Simulation summary

PBE+U gives Na6Co2O5 in P42/mnm a volume of 15.2 Å³/atom.
GGA-PBE gives monoclinic VWNb₂O₈ in C2/m (remark: not the ground state) a volume of 11.5 Å³/atom.
PW91 predicts that rhombohedral Cu₃InO₂ in R3̄m (+2.4% biaxial strain in the (0001) plane) has a volume of 16.7 Å³/atom.
PET-MAD-S 1.6 (machine-learned potential) gives InAlPAs in Pmm2 a volume of 24.2 Å³/atom.
PET-OMAD-S (machine-learned potential) gives rhombohedral Al₃YO₆ in R3 a volume of 9.6 Å³/atom.
GGA-PBEsol predicts that trigonal Ba₂SiNbS₆ in P3̄m1 has a volume of 21.9 Å³/atom.
GGA-PBEsol predicts that monoclinic V₂LiNaSe₄ in P2/m (-0.75% uniaxial strain along [001]) has a volume of 19.2 Å³/atom.
WC gives monoclinic HfO₂ in P2₁/c (at 3 GPa) a volume of 11.2 Å³/atom. In the lab, HfO2 (P21/c) at ambient pressure shows a volume of 11.53 Å³/atom (diffraction).
PET-MAD-S 1.6 (machine-learned potential) gives cubic Se in Pm3̄m a volume of 22.3 Å³/atom. Experimentally, Se (P21/c) has a volume of 29.25 Å³/atom (150 K, diffraction).
GGA-PBE predicts that trigonal Lu₂BiLaO₆ in P3̄m1 has a volume of 16.1 Å³/atom.
GGA-PBEsol predicts that Ga4C3 in R-3m has a volume of 12.3 Å³/atom.
TPSS predicts that rhombohedral SnZnN₂ in R3̄m has a volume of 11.4 Å³/atom.
GGA-PBE predicts that orthorhombic AlIn₃Sb₃As in Pmmm (+1.6% uniaxial strain along [100]) has a volume of 26.5 Å³/atom.
GGA-PBEsol predicts that trigonal ordered Mg₀.₂₅Zn₀.₇₅O in P3m1 has a volume of 11.9 Å³/atom.
GGA-PBEsol predicts that monoclinic Ni₃PtGeSi₃ in Pm (-3% uniaxial strain along [100]) has a volume of 12.8 Å³/atom.
PBE+D3(BJ) predicts that monoclinic NbCl₄ in C2/m (at 1 GPa) has a volume of 23.1 Å³/atom. As measured, NbCl4 (C2/m) at ambient pressure has a volume of 24.57 Å³/atom (diffraction).